Computed values

At the PBE+D3(BJ) level, BiInTa2Se8 in #3 (under 1.5 GPa pressure) shows a mean atomic volume of 23.8 Å^3/atom. When unstrained MnRh (Pm-3m) is measured, the volume is 14.20 Å³/atom (diffraction). According to MACE-MPA-0 (machine-learned potential), CsCl-type MnRh (biaxially strained by +2% in the (001) plane) has a mean atomic volume of 14.4 Å^3/atom.